{"formula": "rhombohedral RuMnF6", "sg": "R-3", "xc": "r2SCAN", "largest site-resolved magnetic moment [μ_B]": 4.00, "net magnetization [T]": 0.34}
{"formula": "hexagonal BaMnCO3F2", "sg": "P6_3/m", "xc": "r2SCAN", "formation energy per atom [eV atom⁻¹]": -2.65}
{"formula": "CsAu2As", "sg": "Fd-3m", "xc": "r2SCAN", "atomic volume [Å³ per atom]": 42.3}
{"formula": "triclinic B3O4NH2", "sg": "P1", "xc": "HSE06", "net magnetic moment μ [μ_B/atom]": 0.00}
{"formula": "hexagonal dysprosium aluminate", "sg": "P6_3cm", "xc": "r2SCAN+rVV10", "atomic volume [Å³ per atom]": 11.6}
{"formula": "orthorhombic EuTlI3", "sg": "Cmcm", "xc": "r2SCAN+rVV10", "modulus of rigidity [GPa]": 6, "Young's modulus [GPa]": 16}
{"formula": "triclinic Ca2AgF7", "sg": "P-1", "xc": "r2SCAN", "relative mass loss Δm/m_0 for the first F2 release step [%]": 5.9}
{"formula": "trigonal SnBiBr2", "sg": "P-3m1", "xc": "r2SCAN+rVV10", "crystal density [g/cm³]": 5.79, "formation energy ΔE_cp relative to the most competing phases [meV/atom]": 63, "cohesive energy E_c [eV atom⁻¹]": 2.80}
{"formula": "tetragonal Ni2KS2", "sg": "I4/mmm", "xc": "r2SCAN+rVV10", "crystal density [g/cm³]": 4.15, "formation energy ΔE_cp relative to the most competing phases [meV/atom]": 32, "cohesive energy E_c [eV atom⁻¹]": 4.13, "DOS(E_F) [per eV per atom]": 0.58}
{"formula": "triclinic BiTl5O4", "sg": "P1", "case": "no spin", "xc": "r2SCAN", "crystal density [g/cm³]": 8.86, "cohesive energy E_c [eV atom⁻¹]": 3.18}
{"formula": "orthorhombic PdMgEu", "sg": "Pnma", "xc": "r2SCAN", "−ΔE_rxn for O2 uptake [eV per molecule]": 11.39, "relative mass taken up as O2 in the first step [%]": 5.7}
{"formula": "orthorhombic cesium iodide", "sg": "Amm2", "observed": "CsI (Pm-3m): volume 47.62 Å³/atom (diffraction)", "xc": "PBE", "atomic volume [Å³ per atom]": 234.2}
{"formula": "rhombohedral VFeO3", "sg": "R-3", "case": "gap: HSE06, wavelength: 589, thickness: 500", "xc": "an independent-particle absorption spectrum (r2SCAN+U, shifted to HSE06's gap)", "calculated optical absorption edge minus bandgap [eV]": 0.23, "variation of the optical absorption onset with polarisation [eV]": 0.13, "abs. coeff. (589 nm) [per μm]": 7.22, "photovoltaic efficiency limit for an absorber thickness of 500 nm [%]": 21.7, "refractive index n (λ = 589 nm)": 3.47, "optical birefringence at 589 nm": 0.223}
{"formula": "triclinic Si4H9Cl5", "sg": "P1", "xc": "r2SCAN+D4", "formation energy per atom [eV atom⁻¹]": -0.51}
{"formula": "monoclinic Ni2ErB2", "sg": "C2/c", "xc": "PBE", "K_0 [GPa]": 166}
{"formula": "orthorhombic V2Sr7H2O9", "sg": "Immm", "xc": "r2SCAN", "calculated energy band gap [eV]": 0.96}
{"formula": "trigonal CsSbTeO6", "sg": "P312", "xc": "r2SCAN", "K_0 [GPa]": 56}
{"formula": "cubic Re2CuLiO8", "sg": "F-43m", "xc": "r2SCAN", "crystal density [g/cm³]": 5.91, "formation energy ΔE_cp relative to the most competing phases [meV/atom]": 51, "cohesive energy E_c [eV atom⁻¹]": 5.27}
{"formula": "K2Cu8S7", "sg": "P3m1", "xc": "r2SCAN", "atomic volume [Å³ per atom]": 17.9}
{"formula": "orthorhombic Cu2CsF7", "sg": "Cmmm", "xc": "r2SCAN", "net magnetic moment μ [μ_B/atom]": 0.00}
{"formula": "monoclinic hafnium titanate", "sg": "C2/c", "xc": "r2SCANh", "atomic volume [Å³ per atom]": 10.4}
{"formula": "Hg(CN)2", "sg": "I-42d", "observed": "volume 20.64 Å³/atom (diffraction)", "xc": "r2SCAN+D4", "atomic volume [Å³ per atom]": 20.2}
{"formula": "orthorhombic TiScSiP", "sg": "Cmcm", "xc": "r2SCAN", "modulus of rigidity [GPa]": 75, "Young's modulus [GPa]": 186}
{"formula": "Fe5NiAs6", "sg": "C2/m", "xc": "r2SCAN", "net magnetic moment μ [μ_B/atom]": 0.21}